Formula, Space group, System, Theory, Mean atomic volume [Å^3/atom], experimental value
Sr5CaGa4As8, C2, -, r2SCAN+D3(BJ), 26.0, -
CuAg3Br4, P-43m, -, DFT-r2SCAN, 28.2, -
MgSO4, F-43m, -, DFT-r2SCAN, 19.6, "MgSO4 (Pnma): volume = 11.35 Å³/atom (293 K, diffraction)"
Al2Si2O7, C2/m, -, DFT-r2SCAN, 9.8, -
NiAs-type NbS, P6_3/mmc, "(10-10) biaxial strain, ε = -3%", DFT-r2SCAN, 15.2, unstrained NbS (P63/mmc): volume = 15.42 Å³/atom (diffraction)
CoPd5, P-62m, "(10-10) biaxial strain, ε = +0.75%", MEAM (force field), 14.1, -
TiO2(B), -, under uniaxial strain of +1.5% in the [001] direction, PET-OMAD-S (machine-learned potential), 11.9, unstrained TiO2 (P42/mnm): volume = 10.38 Å³/atom (diffraction)
Al2HfN2, C2/m, -, rVV10, 11.8, -
α-Zr2N2S, -, under uniaxial strain of -2.4% in the [0001] direction, MACE-MPA-0+D3(BJ) (machine-learned potential), 14.3, unstrained Zr2N2S (P-3m1): volume = 14.43 Å³/atom (diffraction)
HgSc2Se2Te2, C2, "(001) biaxial strain, ε = -1.5%", N12, 32.4, -
wolframite-type ScNbO4, P2/c, +3% biaxial strain in the (001) plane, DFT-r2SCAN, 12.0, -
V4GaSn, P4/mmm, -, DFT-HSE06, 14.5, -